[DFT (PBEsol)] MgS (F-43m) (remark: without LO-TO splitting): highest optical phonon frequency at Γ = 334 1/cm [expt.: MgS (Fm-3m): highest zone-centre phonon 240 cm⁻¹ (infrared spectroscopy)]
[r2SCAN meta-GGA] KTlH2F4 (I422) (remark: without LO-TO splitting): highest optical phonon frequency at Γ = 1323 1/cm
[DFT (PBEsol)] tetragonal AlMg (No. 123) (remark: without LO-TO splitting): highest optical phonon frequency at Γ = 281 1/cm
[PET-MAD-S 1.6 (machine-learned potential)] hexagonal Al5Nb (No. 182) (remark: without LO-TO splitting): highest optical phonon frequency at Γ = 361 1/cm
[r2SCAN meta-GGA] trigonal SnTi2HfC4 (No. 156) (remark: without LO-TO splitting): highest optical phonon frequency at Γ = 706 1/cm
[HSE06 hybrid DFT] rhombohedral CrY2N (No. 166), ε_biax = +1.5% in the (0001) plane (remark: without LO-TO splitting): highest optical phonon frequency at Γ = 345 1/cm
[DFT-LDA] SrCaAg2 (Fm-3m) (remark: without LO-TO splitting): highest optical phonon frequency at Γ = 170 1/cm
[PET-OMAD-S (machine-learned potential)] orthorhombic GaInZn4Sr2Ge2 (No. 38) (remark: without LO-TO splitting): highest optical phonon frequency at Γ = 225 1/cm
[DFT-LDA] cubic TiP (No. 225), with the lattice vectors of AlP (remark: without LO-TO splitting): highest optical phonon frequency at Γ = 325 1/cm
[DFT (PBEsol)] Ba5P4 (Cmce), -1.5% biaxial strain in the (001) plane (remark: without LO-TO splitting): highest optical phonon frequency at Γ = 373 1/cm
[r²SCAN+D3(BJ)] Sb2SnSe5 (P1) (remark: without LO-TO splitting): highest optical phonon frequency at Γ = 247 1/cm
[DFT (PBEsol)] cubic InIr7 (No. 225) (remark: without LO-TO splitting): highest optical phonon frequency at Γ = 234 1/cm
[r2SCAN meta-GGA] monoclinic CdZn3Be2Se2Te4 (No. 5) (remark: without LO-TO splitting): highest optical phonon frequency at Γ = 458 1/cm
[DFT (PBEsol)] tetragonal Al4InN5 (No. 82) (remark: without LO-TO splitting): highest optical phonon frequency at Γ = 702 1/cm
[PET-OMAD-S (machine-learned potential)] cubic AgPtW6 (No. 200) (remark: without LO-TO splitting): highest optical phonon frequency at Γ = 225 1/cm
[r2SCAN meta-GGA] rhombohedral AlIn4As5 (No. 160) (remark: without LO-TO splitting): highest optical phonon frequency at Γ = 359 1/cm